Q: What does HISS give for a neutral Ge interstitial in CaPt4Ge2 in P42/mnm (28-atom cell)?
A: The electronic DOS in a window of about ±0.4 eV centered on the Fermi energy is 0.286 states/eV per atom.

Task: estimate the r²SCAN result for a neutral Se vacancy in Sc4AuSeS2 in P2/m (32-atom cell).
Answer: electronic DOS in a window of about ±0.4 eV centered on the Fermi energy 0.578 states/eV per atom

Task: estimate the r²SCAN result for Co3B2O6 kotoite (remark: not the ground state).
Answer: a-axis lattice constant 4.532 Å, unit-cell parameter b 5.457 Å and cell parameter along the c axis 8.368 Å
As measured, Co3B2O6 (Pnnm) has a = 4.529, b = 5.462, c = 8.436 Å (diffraction, on the paper's own axes).

Q: What does r²SCAN give for VRh3Ga2 in P4/mmm?
A: The electronic DOS in a window of about ±0.2 eV centered on the Fermi energy is 0.464 states/eV per atom.

Task: estimate the GGA-PBEsol result for In3Ga2P5 (010) in Imm2, orthorhombic (10.1 Å film).
Answer: valence band maximum below the vacuum level 5.0 eV

Task: estimate the r²SCAN result for a tellurium dopant on a selenium site (TeSe) (next to 3 Cu and 1 Ti) in TiCu6GeSe8 in I-4m2, tetragonal (1 in 16).
Answer: a-axis lattice constant 7.857 Å, cell parameter along the c axis 11.16 Å, mean dopant–neighbour distance over the 4 closest atoms 2.583 Å and relative change in mean atomic volume 1.187 %

Q: What does PET-MAD-S 1.6 (machine-learned potential) give for FrNa2Bi in Pmmn?
A: The bulk modulus B0 is 11 GPa.

Q: What does r²SCAN give for Cu substituting for Ir in MgIrGe in P4/nmm (1 in 8)?
A: The ΔE_sub is 1.3 eV.

Q: What does GGA-PBEsol give for TiRu3RhAl3 (110) in P4mm, tetragonal (8.5 Å film)?
A: The surface energy σ is 2.5 J m⁻².

Q: What does r²SCAN give for the (100) surface of GaAl4As4Sb in I-4m2 (8.2 Å film)?
A: The surface energy σ is 0.8 J m⁻².

Task: estimate the EAM (force field) result for Mo5Al3 in I4/mcm, tetragonal.
Answer: bulk modulus B0 195 GPa

Task: estimate the HSE result for RhAu8 (001) in I4/mmm, tetragonal (4.1 Å film) (remark: doubtful: it includes the strain energy of another functional's geometry).
Answer: surface energy σ 1.1 J m⁻²

Task: estimate the PET-OMat-S (machine-learned potential) result for ScPtGe in Pnma, orthorhombic.
Answer: enthalpy of formation -1.1 eV atom⁻¹

Q: What does HSE give for CoAg (10-10) in P-3m1, trigonal (7.0 Å film)?
A: The total magnetic moment per atom is 1.0 Bohr magnetons per atom.

Q: What does r²SCAN+SOC give for PdAuSn in I4mm, tetragonal?
A: The electronic DOS in a window of about ±0.2 eV centered on the Fermi energy is 0.358 states/eV per atom and the ⟨vF⟩ is 9.248 10⁵ m/s.

Q: What does LDA give for MoNiCuAl in P4mm, tetragonal?
A: The electronic DOS in a window of about ±0.4 eV centered on the Fermi energy is 0.547 states/eV per atom.

Task: estimate the r²SCAN+rVV10 result for a manganese dopant on an iron site (MnFe) in K3NaFe2O8 in P-3m1, trigonal (1 in 4).
Answer: total spin moment ms of the cell 7 Bohr magnetons and maximum local spin moment 1.343 Bohr magnetons

Task: estimate the HSE result for BaRu2Ge2 (010) in Fddd, orthorhombic (13.1 Å film).
Answer: calculated bandgap energy 0.0 eV

Task: estimate the HSE result for a neutral indium self-interstitial (In(i)) in Co2In3 in P-3m1, trigonal (30-atom cell) (remark: doubtful).
Answer: total spin moment ms of the cell 17.46 Bohr magnetons

Q: What does HSE give for a cobalt dopant on a thallium site (CoTl) in Na2YTlBr6 in R3, rhombohedral (1 in 4) (remark: doubtful: a label or description may not fit the structure that was computed)?
A: The mean dopant–neighbour distance over the 6 closest atoms is 2.776 Å.

Q: What does HSEsol give for Sr4Ca3Zn2 (010) in C2/m, monoclinic (6.3 Å film) (remark: doubtful: it includes the strain energy of another functional's geometry)?
A: The surface energy σ is 0.5 J m⁻².

Task: estimate the r²SCAN result for a tin dopant on an indium site (SnIn) (site 2 of 3) in In5GaSb6 in P1, triclinic (1 in 15) (remark: doubtful: it includes the strain energy of another functional's geometry).
Answer: ΔE_sub 0.9 eV

Task: estimate the mBEEF result for an iron dopant on a hafnium site (FeHf) in 1T-HfTe2 in P-3m1, trigonal (1 in 9).
Answer: electronic DOS in a window of about ±0.4 eV centered on the Fermi energy 0.295 states/eV per atom, spin polarization around the Fermi energy 5.15 %, total spin moment ms of the cell 4.674 Bohr magnetons and maximum local spin moment 3.560 Bohr magnetons

Q: What does mBEEF give for HfZrCoNi in Amm2, orthorhombic (remark: doubtful: it includes the strain energy of another functional's geometry)?
A: The enthalpy of formation is -0.4 eV atom⁻¹.

Q: What does PET-MAD-S 1.6 (machine-learned potential) give for Hf6VAs2 (10-10) in P-62m, hexagonal (19.1 Å film)?
A: The surface energy σ is 1.6 J m⁻².

Task: estimate the r²SCAN result for a neutral Sb vacancy (site 1 of 3) in In5SnSb3Te in P1 (30-atom cell, from the pure elements).
Answer: E_f 2.5 eV

Q: What does r²SCAN give for In2AlNAs2 (100) in I-4m2, tetragonal (7.9 Å film)?
A: The electron affinity χ is 4.7 eV.

Q: What does r²SCAN give for a gold dopant on a palladium site (Au(Pd)) in A15 V3Pd in Pm-3n, cubic (1 in 8)?
A: The ΔE_sub is 0.3 eV.

Q: What does r²SCAN give for a phosphorus dopant on a selenium site (PSe) in Y4CSeS2 in P2/m, monoclinic (16.7% P)?
A: The a-axis lattice constant is 6.726 Å, the unit-cell parameter b is 3.841 Å, the cell parameter along the c axis is 6.822 Å, the mean dopant–neighbour distance over the 6 closest atoms is 2.727 Å and the relative change in mean atomic volume is -0.241 %.

Task: estimate the HSE result for the (001) surface of InSn3Bi in P21/m (8.7 Å film).
Answer: electronic DOS in a window of about ±0.2 eV centered on the Fermi energy 0.461 states/eV per atom

Task: estimate the r²SCAN result for an yttrium dopant on a barium site (YBa) in double perovskite Ba2NiOsO6 (1 in 8).
Answer: electronic DOS in a window of about ±0.4 eV centered on the Fermi energy 0.306 states/eV per atom, spin polarization around the Fermi energy 99.29 %, total spin moment ms of the cell 17 Bohr magnetons and maximum local spin moment 1.733 Bohr magnetons

Task: estimate the GGA-PBEsol result for Cu6BiSbSe8 in Amm2.
Answer: cell volume per atom 23 Å³ per atom